Calculated properties

## VNbO5 (P4/nmm, No. 129)
r²SCAN results
remark: no self-trapped carrier was found
energy gain on self-trapping of an excess electron: 0.00 eV
self-trapping energy E_ST of an electron polaron on a metal or metalloid atom: 0.00 eV

## Ca4SiP4 (P-43n, No. 218)
HSE06 results
computed band-gap energy: 1.93 eV

## ilmenite SnTiO3, pH: 7
a Pourbaix diagram (r2SCAN+rVV10, with tabulated energies of ions and oxides) results
energy above the Pourbaix hull at pH = 7 and E = 1.23 V: 0.55 eV atom⁻¹
dissolved plus gaseous atom fraction on an O- and H-free basis (pH = 7, E = 1.23 V): 0.00 %
PBR based on oxygen-containing solid products (pH 7, 1.23 V): 0.9

## Sr16Cu7MnO28 (P1)
r2SCAN+U results
remark: the magnetic order is undecided
total magnetic moment per atom: 0.08 Bohr magnetons per atom